First-principles data

* B6NP5 [P3m1]: PBEsol B_0 181 GPa
* FeNi3 [I4/mmm, no. 139]: MACE-MPA-0 (machine-learned potential) max. Γ phonon freq. (computed cell) 255.2 cm-1
* Cu2SiS3 [Imm2, no. 44], on the lattice of Cu2GeS3: HSE06 calculated electronic band gap 1.07 eV [measured: unstrained Cu2SiS3 (phase not stated): band gap 2.56 eV]
* TiSeHI [R3m, no. 160]: TASK calculated electronic band gap 1.25 eV
* CdHgZnTe3 [Cm, no. 8]: r²SCAN calculated smallest valence-to-conduction band gap at the same k-point 0.684 eV
* LiAu2Si [Fm-3m, no. 225]: PBEsol cell volume per atom 14.8 Å³/atom
* Cd2ZnSe3 [I-4m2, no. 119], at 1.5 GPa: PBEsol wavenumber of the lowest-lying optical phonon at the Brillouin zone centre (negative if imaginary) 39.03 cm-1, mean phonon thermal conductivity κ_ph at a temperature of 300 K 4.774 W/mK, 300 K lattice thermal conductivity (LTC) transverse to the c axis 5.204 W/mK, orientation-averaged phonon thermal conductivity at 300 K for isotopically pure material 4.870 W/mK [measured: Cd2ZnSe3 (alloy, P63mc) at ambient pressure: thermal conductivity 2.449 W/(m K) (295 K, photopyroelectric diffusivity and effusivity)]
* Pb2BiI [R-3m, no. 166]: vdW-DF3-opt2 (remark: doubtful: it includes the strain energy of another functional's geometry) E_form -0.33 eV/atom